Computed values

(11-20) Zr2TiVC4 surface (R3m), slab thickness = 4.7 Å
functional: HSE06
calculated band gap: 0.00 eV

(001) Cr4SnS8 surface (F-43m), slab thickness = 15.0 Å
functional: HSE06
remark: doubtful
calculated band gap: 0.48 eV

Ho2CF2 (P-3m1)
functional: HSE12
calculated band gap: 1.94 eV

H4NI (P4/nmm)
functional: HSE06+D3
calculated band gap: 4.80 eV

beta-zirconium monosilicide
functional: HISS
calculated band gap: 0.00 eV
lab value: ZrSi (phase not stated): band gap 0 eV (metallic, no gap)

(110) WIr3Co2 surface (C2/m), slab thickness = 5.1 Å
functional: PBEsol+DMFT
calculated band gap: 0.00 eV

germanium nitride (Ge3N4) (I-43d)
functional: WC
calculated band gap: 1.99 eV

Co4Ni (Immm), (010) surface, 3.5 Å film
functional: HSE06
calculated band gap: 0.00 eV

(010) InAuAs2 surface (C2/m), slab thickness = 3.7 Å
functional: HISS
calculated band gap: 0.72 eV

(100) TiSiNbGe3 surface (C2), slab thickness = 6.4 Å
functional: HSE06
calculated band gap: 0.00 eV

(11-20) CsLaTe2 surface (R3m), slab thickness = 7.0 Å
functional: HISS
calculated band gap: 2.17 eV

Ga5P3As2 (Cm)
functional: HSE06
calculated band gap: 2.05 eV
lab value: GaAs0.4P0.6 (alloy, F-43m): band gap 2.1 eV (300 K)

ThPbI2Br4 (Cc)
functional: r²SCAN
calculated band gap: 3.26 eV

Ge4SeTe2S (Cm)
functional: rVV10
calculated band gap: 0.43 eV

Ag3Te (P63/mmc)
functional: r²SCAN+SOC
calculated band gap: 0.00 eV

(010) orthorhombic BVO surface, slab thickness = 17.8 Å
functional: PBEsol
calculated band gap: 2.43 eV

Sb5Se8 (F-43m), (001) surface, 17.5 Å film
functional: HSE06
calculated band gap: 0.00 eV

In2MnHfTiS6 (C2)
functional: mBEEF
calculated band gap: 0.34 eV

(100) CaPdAlSi2 surface (I-4m2), slab thickness = 4.1 Å
functional: LDA
calculated band gap: 0.00 eV

Mn2Rh3Ge, (010)-oriented film, film thickness ~13 Å, plane indexed on the ordered lattice, Cr replacing the outermost Mn atoms
functional: HSE06
calculated band gap: 0.00 eV

(010) In3GaP3Sb surface (Amm2), slab thickness = 8.4 Å
functional: r²SCAN
calculated band gap: 0.59 eV

SrLa2SnO6 (P21/c), (001) surface, 12.0 Å film
functional: N12-SX
calculated band gap: 3.45 eV

(10-10) Zn3S2Te surface (P6_3mc), slab thickness = 6.8 Å
functional: HSE06
calculated band gap: 1.52 eV

NbPd2 (I4/mmm), (100) surface, 10.0 Å film
functional: HSE06
calculated band gap: 0.00 eV

InSnO2 (C2/m)
functional: PBEsol+SOC
calculated band gap: 0.00 eV

ZrSc3Ir6In4 (Pm)
functional: HSE06
calculated band gap: 0.00 eV

(100) BaMg2O3 surface (Immm), slab thickness = 7.1 Å
functional: HISS
calculated band gap: 4.51 eV

Nb6CuPb (Pm-3)
functional: HSE06
calculated band gap: 0.00 eV

Li6Zn5Sn (Immm)
functional: HSE06
calculated band gap: 0.00 eV

BaAuNiF6 (C2)
functional: B3LYP
calculated band gap: 3.07 eV

Nb2VMo (Fm-3m), (110) surface, 4.5 Å film
functional: r²SCAN
calculated band gap: 0.00 eV

(010) double perovskite In2MnNiO6 surface, slab thickness = 5.3 Å
functional: r²SCAN+rVV10
calculated band gap: 1.07 eV